First-principles data

| Compound | Symmetry | Functional | Remark | Result | experimental value |
|---|---|---|---|---|---|
| La2Ni2O5 | C2/c | r²SCAN+U | without scattering by spins | κph,a (300 K, r2SCAN+U BTE) 3.33 W m⁻¹ K⁻¹; b-axis lattice thermal conductivity κl at T = 300 K from Boltzmann transport theory at the r²SCAN+U level 2.41 W m⁻¹ K⁻¹; κph ∥ c (300 K, BTE, r2SCAN with Hubbard U) 2.96 W m⁻¹ K⁻¹; maximum directional κL at 300 K from the r2SCAN+U phonon Boltzmann transport equation 3.35 W m⁻¹ K⁻¹; κl,avg (300 K, isotopically pure, BTE, r²SCAN+U) 2.91 W m⁻¹ K⁻¹ | - |
| LaCrTeO6 | P-31c | r²SCAN+U | without scattering by spins | κph,a (300 K, r2SCAN+U BTE) 8.62 W m⁻¹ K⁻¹; b-axis lattice thermal conductivity κl at T = 300 K from Boltzmann transport theory at the r²SCAN+U level 8.62 W m⁻¹ K⁻¹; κph ∥ c (300 K, BTE, r2SCAN with Hubbard U) 6.27 W m⁻¹ K⁻¹; maximum directional κL at 300 K from the r2SCAN+U phonon Boltzmann transport equation 8.62 W m⁻¹ K⁻¹; κl,avg (300 K, isotopically pure, BTE, r²SCAN+U) 7.89 W m⁻¹ K⁻¹ | - |
| Zr2MoO6 | P-1 | r²SCAN+U | without scattering by spins | κph,a (300 K, r2SCAN+U BTE) 23.12 W m⁻¹ K⁻¹; b-axis lattice thermal conductivity κl at T = 300 K from Boltzmann transport theory at the r²SCAN+U level 13.64 W m⁻¹ K⁻¹; κph ∥ c (300 K, BTE, r2SCAN with Hubbard U) 17.15 W m⁻¹ K⁻¹; maximum directional κL at 300 K from the r2SCAN+U phonon Boltzmann transport equation 23.12 W m⁻¹ K⁻¹; κl,avg (300 K, isotopically pure, BTE, r²SCAN+U) 18.11 W m⁻¹ K⁻¹ | - |
| NiSb2O4 | P42/mbc | r²SCAN+U | without scattering by spins | κph,a (300 K, r2SCAN+U BTE) 2.95 W m⁻¹ K⁻¹; b-axis lattice thermal conductivity κl at T = 300 K from Boltzmann transport theory at the r²SCAN+U level 2.95 W m⁻¹ K⁻¹; κph ∥ c (300 K, BTE, r2SCAN with Hubbard U) 4.29 W m⁻¹ K⁻¹; maximum directional κL at 300 K from the r2SCAN+U phonon Boltzmann transport equation 4.29 W m⁻¹ K⁻¹; κl,avg (300 K, isotopically pure, BTE, r²SCAN+U) 3.43 W m⁻¹ K⁻¹ | - |
| CrZrO4 | C2/c | r²SCAN+U | without scattering by spins | κph,a (300 K, r2SCAN+U BTE) 7.77 W m⁻¹ K⁻¹; b-axis lattice thermal conductivity κl at T = 300 K from Boltzmann transport theory at the r²SCAN+U level 5.51 W m⁻¹ K⁻¹; κph ∥ c (300 K, BTE, r2SCAN with Hubbard U) 7.38 W m⁻¹ K⁻¹; maximum directional κL at 300 K from the r2SCAN+U phonon Boltzmann transport equation 8.95 W m⁻¹ K⁻¹; κl,avg (300 K, isotopically pure, BTE, r²SCAN+U) 7.04 W m⁻¹ K⁻¹ | - |
| NiAlW2O8 | P1 | r²SCAN+U | without scattering by spins | κph,a (300 K, r2SCAN+U BTE) 10.09 W m⁻¹ K⁻¹; b-axis lattice thermal conductivity κl at T = 300 K from Boltzmann transport theory at the r²SCAN+U level 7.22 W m⁻¹ K⁻¹; κph ∥ c (300 K, BTE, r2SCAN with Hubbard U) 8.06 W m⁻¹ K⁻¹; maximum directional κL at 300 K from the r2SCAN+U phonon Boltzmann transport equation 10.15 W m⁻¹ K⁻¹; κl,avg (300 K, isotopically pure, BTE, r²SCAN+U) 8.52 W m⁻¹ K⁻¹ | - |
| rhodochrosite (MnCO3) | R-3c | r²SCAN+U | without scattering by spins | κph,a (300 K, r2SCAN+U BTE) 6.74 W m⁻¹ K⁻¹; b-axis lattice thermal conductivity κl at T = 300 K from Boltzmann transport theory at the r²SCAN+U level 6.74 W m⁻¹ K⁻¹; κph ∥ c (300 K, BTE, r2SCAN with Hubbard U) 6.57 W m⁻¹ K⁻¹; maximum directional κL at 300 K from the r2SCAN+U phonon Boltzmann transport equation 6.74 W m⁻¹ K⁻¹; κl,avg (300 K, isotopically pure, BTE, r²SCAN+U) 6.72 W m⁻¹ K⁻¹ | thermal conductivity 3.85 W/(m K) (polycrystal, 97% dense, 304 K, measured on a machined disk) |
| KNaMnO2 | Cccm | r²SCAN+U | without scattering by spins | κph,a (300 K, r2SCAN+U BTE) 1.43 W m⁻¹ K⁻¹; b-axis lattice thermal conductivity κl at T = 300 K from Boltzmann transport theory at the r²SCAN+U level 1.45 W m⁻¹ K⁻¹; κph ∥ c (300 K, BTE, r2SCAN with Hubbard U) 2.06 W m⁻¹ K⁻¹; maximum directional κL at 300 K from the r2SCAN+U phonon Boltzmann transport equation 2.06 W m⁻¹ K⁻¹; κl,avg (300 K, isotopically pure, BTE, r²SCAN+U) 1.65 W m⁻¹ K⁻¹ | - |
| LiNbO3-type NiTiO3 | - | r²SCAN+U | without scattering by spins | κph,a (300 K, r2SCAN+U BTE) 13.29 W m⁻¹ K⁻¹; b-axis lattice thermal conductivity κl at T = 300 K from Boltzmann transport theory at the r²SCAN+U level 13.29 W m⁻¹ K⁻¹; κph ∥ c (300 K, BTE, r2SCAN with Hubbard U) 13.39 W m⁻¹ K⁻¹; maximum directional κL at 300 K from the r2SCAN+U phonon Boltzmann transport equation 13.39 W m⁻¹ K⁻¹; κl,avg (300 K, isotopically pure, BTE, r²SCAN+U) 13.49 W m⁻¹ K⁻¹ | - |
| In2V2O7 | C2/m | r²SCAN+U | without scattering by spins | κph,a (300 K, r2SCAN+U BTE) 4.54 W m⁻¹ K⁻¹; b-axis lattice thermal conductivity κl at T = 300 K from Boltzmann transport theory at the r²SCAN+U level 4.35 W m⁻¹ K⁻¹; κph ∥ c (300 K, BTE, r2SCAN with Hubbard U) 4.63 W m⁻¹ K⁻¹; maximum directional κL at 300 K from the r2SCAN+U phonon Boltzmann transport equation 4.71 W m⁻¹ K⁻¹; κl,avg (300 K, isotopically pure, BTE, r²SCAN+U) 4.49 W m⁻¹ K⁻¹ | - |
| ZnFe2O4 | Imma | r²SCAN+U | without scattering by spins | κph,a (300 K, r2SCAN+U BTE) 13.50 W m⁻¹ K⁻¹; b-axis lattice thermal conductivity κl at T = 300 K from Boltzmann transport theory at the r²SCAN+U level 12.80 W m⁻¹ K⁻¹; κph ∥ c (300 K, BTE, r2SCAN with Hubbard U) 12.08 W m⁻¹ K⁻¹; maximum directional κL at 300 K from the r2SCAN+U phonon Boltzmann transport equation 13.50 W m⁻¹ K⁻¹; κl,avg (300 K, isotopically pure, BTE, r²SCAN+U) 12.91 W m⁻¹ K⁻¹ | ZnFe2O4 (Fd-3m): thermal conductivity 0.0406 W/(cm K), or 4.06 W/(m K) (ceramic, 293 K, sintered at 1300 C); ZnFe2O4 (spinel, Fd-3m): thermal conductivity 6.28 W/(m K) (298 K, approximate) |
| Ho2NiMnO6 | P21/c | r²SCAN+U | without scattering by spins | κph,a (300 K, r2SCAN+U BTE) 6.90 W m⁻¹ K⁻¹; b-axis lattice thermal conductivity κl at T = 300 K from Boltzmann transport theory at the r²SCAN+U level 7.17 W m⁻¹ K⁻¹; κph ∥ c (300 K, BTE, r2SCAN with Hubbard U) 6.91 W m⁻¹ K⁻¹; maximum directional κL at 300 K from the r2SCAN+U phonon Boltzmann transport equation 7.47 W m⁻¹ K⁻¹; κl,avg (300 K, isotopically pure, BTE, r²SCAN+U) 7.15 W m⁻¹ K⁻¹ | - |
| CaCoTi(PO4)3 | R3c | r²SCAN+U | without scattering by spins | κph,a (300 K, r2SCAN+U BTE) 1.95 W m⁻¹ K⁻¹; b-axis lattice thermal conductivity κl at T = 300 K from Boltzmann transport theory at the r²SCAN+U level 1.95 W m⁻¹ K⁻¹; κph ∥ c (300 K, BTE, r2SCAN with Hubbard U) 1.89 W m⁻¹ K⁻¹; maximum directional κL at 300 K from the r2SCAN+U phonon Boltzmann transport equation 1.95 W m⁻¹ K⁻¹; κl,avg (300 K, isotopically pure, BTE, r²SCAN+U) 1.93 W m⁻¹ K⁻¹ | - |
| CoAs2O6 | P-31m | r²SCAN+U | without scattering by spins | κph,a (300 K, r2SCAN+U BTE) 23.80 W m⁻¹ K⁻¹; b-axis lattice thermal conductivity κl at T = 300 K from Boltzmann transport theory at the r²SCAN+U level 23.80 W m⁻¹ K⁻¹; κph ∥ c (300 K, BTE, r2SCAN with Hubbard U) 12.40 W m⁻¹ K⁻¹; maximum directional κL at 300 K from the r2SCAN+U phonon Boltzmann transport equation 23.80 W m⁻¹ K⁻¹; κl,avg (300 K, isotopically pure, BTE, r²SCAN+U) 20.02 W m⁻¹ K⁻¹ | - |
| Mg2Ge3O8 | P63mc | r²SCAN+U | - | κph,a (300 K, r2SCAN+U BTE) 15.48 W m⁻¹ K⁻¹; b-axis lattice thermal conductivity κl at T = 300 K from Boltzmann transport theory at the r²SCAN+U level 15.48 W m⁻¹ K⁻¹; κph ∥ c (300 K, BTE, r2SCAN with Hubbard U) 9.85 W m⁻¹ K⁻¹; maximum directional κL at 300 K from the r2SCAN+U phonon Boltzmann transport equation 15.48 W m⁻¹ K⁻¹; phonon mean free path at 50% cumulative lattice thermal conductivity at 300 K (BTE, r2SCAN+U) 62.7 nm; κl,avg (300 K, isotopically pure, BTE, r²SCAN+U) 14.01 W m⁻¹ K⁻¹ | - |
| rock-salt NiO | - | r²SCAN+U | without scattering by spins | κph,a (300 K, r2SCAN+U BTE) 41.95 W m⁻¹ K⁻¹; b-axis lattice thermal conductivity κl at T = 300 K from Boltzmann transport theory at the r²SCAN+U level 41.95 W m⁻¹ K⁻¹; κph ∥ c (300 K, BTE, r2SCAN with Hubbard U) 41.95 W m⁻¹ K⁻¹; maximum directional κL at 300 K from the r2SCAN+U phonon Boltzmann transport equation 41.95 W m⁻¹ K⁻¹; κl,avg (300 K, isotopically pure, BTE, r²SCAN+U) 43.63 W m⁻¹ K⁻¹ | thermal conductivity 45 W/(m K) (298 K) |
| Pb2Mn2CrO9 | P-1 | r²SCAN+U | without scattering by spins | κph,a (300 K, r2SCAN+U BTE) 2.61 W m⁻¹ K⁻¹; b-axis lattice thermal conductivity κl at T = 300 K from Boltzmann transport theory at the r²SCAN+U level 1.50 W m⁻¹ K⁻¹; κph ∥ c (300 K, BTE, r2SCAN with Hubbard U) 0.45 W m⁻¹ K⁻¹; maximum directional κL at 300 K from the r2SCAN+U phonon Boltzmann transport equation 2.62 W m⁻¹ K⁻¹; κl,avg (300 K, isotopically pure, BTE, r²SCAN+U) 1.48 W m⁻¹ K⁻¹ | - |
| clinopyroxene CaNiGe2O6 | - | r²SCAN+U | without scattering by spins | κph,a (300 K, r2SCAN+U BTE) 5.35 W m⁻¹ K⁻¹; b-axis lattice thermal conductivity κl at T = 300 K from Boltzmann transport theory at the r²SCAN+U level 4.61 W m⁻¹ K⁻¹; κph ∥ c (300 K, BTE, r2SCAN with Hubbard U) 7.16 W m⁻¹ K⁻¹; maximum directional κL at 300 K from the r2SCAN+U phonon Boltzmann transport equation 7.38 W m⁻¹ K⁻¹; κl,avg (300 K, isotopically pure, BTE, r²SCAN+U) 5.83 W m⁻¹ K⁻¹ | - |
| beta-Cu2V2O7 | - | r²SCAN+U | without scattering by spins | κph,a (300 K, r2SCAN+U BTE) 1.45 W m⁻¹ K⁻¹; b-axis lattice thermal conductivity κl at T = 300 K from Boltzmann transport theory at the r²SCAN+U level 1.88 W m⁻¹ K⁻¹; κph ∥ c (300 K, BTE, r2SCAN with Hubbard U) 2.33 W m⁻¹ K⁻¹; maximum directional κL at 300 K from the r2SCAN+U phonon Boltzmann transport equation 2.33 W m⁻¹ K⁻¹; κl,avg (300 K, isotopically pure, BTE, r²SCAN+U) 1.83 W m⁻¹ K⁻¹ | - |
| BiCo2BP2O10 | P21/m | r²SCAN+U | without scattering by spins | κph,a (300 K, r2SCAN+U BTE) 3.50 W m⁻¹ K⁻¹; b-axis lattice thermal conductivity κl at T = 300 K from Boltzmann transport theory at the r²SCAN+U level 3.15 W m⁻¹ K⁻¹; κph ∥ c (300 K, BTE, r2SCAN with Hubbard U) 3.64 W m⁻¹ K⁻¹; maximum directional κL at 300 K from the r2SCAN+U phonon Boltzmann transport equation 3.87 W m⁻¹ K⁻¹; κl,avg (300 K, isotopically pure, BTE, r²SCAN+U) 3.49 W m⁻¹ K⁻¹ | - |
| CoSn(PO4)2 | P21/m | r²SCAN+U | without scattering by spins | κph,a (300 K, r2SCAN+U BTE) 5.71 W m⁻¹ K⁻¹; b-axis lattice thermal conductivity κl at T = 300 K from Boltzmann transport theory at the r²SCAN+U level 6.27 W m⁻¹ K⁻¹; κph ∥ c (300 K, BTE, r2SCAN with Hubbard U) 4.22 W m⁻¹ K⁻¹; maximum directional κL at 300 K from the r2SCAN+U phonon Boltzmann transport equation 6.27 W m⁻¹ K⁻¹; κl,avg (300 K, isotopically pure, BTE, r²SCAN+U) 5.43 W m⁻¹ K⁻¹ | - |
| CrOF | Pmn21 | r²SCAN+U | without scattering by spins | κph,a (300 K, r2SCAN+U BTE) 28.85 W m⁻¹ K⁻¹; b-axis lattice thermal conductivity κl at T = 300 K from Boltzmann transport theory at the r²SCAN+U level 17.72 W m⁻¹ K⁻¹; κph ∥ c (300 K, BTE, r2SCAN with Hubbard U) 17.54 W m⁻¹ K⁻¹; maximum directional κL at 300 K from the r2SCAN+U phonon Boltzmann transport equation 28.85 W m⁻¹ K⁻¹; κl,avg (300 K, isotopically pure, BTE, r²SCAN+U) 21.62 W m⁻¹ K⁻¹ | - |
| ilmenite-type ZnTiO3 | - | r²SCAN+U+rVV10 | - | κph,a (300 K, r2SCAN+U BTE) 7.45 W m⁻¹ K⁻¹; b-axis lattice thermal conductivity κl at T = 300 K from Boltzmann transport theory at the r²SCAN+U level 7.45 W m⁻¹ K⁻¹; κph ∥ c (300 K, BTE, r2SCAN with Hubbard U) 6.21 W m⁻¹ K⁻¹; four-phonon contribution to the total scattering rate of heat-carrying phonons at 300 K (BTE, r2SCAN+U) 11.2 %; phonon mean free path at 50% cumulative lattice thermal conductivity at 300 K (BTE, r2SCAN+U) 41.4 nm; κl,avg (300 K, isotopically pure, BTE, r²SCAN+U) 7.11 W m⁻¹ K⁻¹ | - |
| clinopyroxene SrMnGe2O6 | - | r²SCAN+U | without scattering by spins | κph,a (300 K, r2SCAN+U BTE) 4.63 W m⁻¹ K⁻¹; b-axis lattice thermal conductivity κl at T = 300 K from Boltzmann transport theory at the r²SCAN+U level 3.86 W m⁻¹ K⁻¹; κph ∥ c (300 K, BTE, r2SCAN with Hubbard U) 5.05 W m⁻¹ K⁻¹; maximum directional κL at 300 K from the r2SCAN+U phonon Boltzmann transport equation 5.20 W m⁻¹ K⁻¹; κl,avg (300 K, isotopically pure, BTE, r²SCAN+U) 4.57 W m⁻¹ K⁻¹ | - |